{"compound": "barium ytterbium ruthenium oxide Ba₃YbRu₂O₉", "space_group": "P6₃/mmc, No. 194", "method": "r2SCAN", "volume [Å³ per atom]": 14.4, "expt.": "volume = 14.31 Å³/atom (diffraction)"}
{"compound": "RhBi2", "space_group": "P21/c", "method": "r2SCAN", "bulk modulus [GPa]": 92}
{"compound": "indium aluminum sulfide InAlS₃", "space_group": "Cmc2₁, No. 36", "method": "r²SCAN+rVV10 shifted to the HSE06 gap", "refractive index at long wavelengths": 2.37, "electronic permittivity": 5.61, "refractive index at 589 nm": 2.49, "birefringence at long wavelengths": 0.076, "birefringence at 589 nm": 0.080, "Abbe number": 14}
{"compound": "LiCeIn2Cl6", "space_group": "C2/m", "method": "r²SCAN+U", "mean Bader basin volume (Li) [Å³]": 3.8, "mean Bader basin volume (Ce) [Å³]": 19.8, "mean Bader basin volume (In) [Å³]": 32.5, "mean Bader basin volume (Cl) [Å³]": 32.5}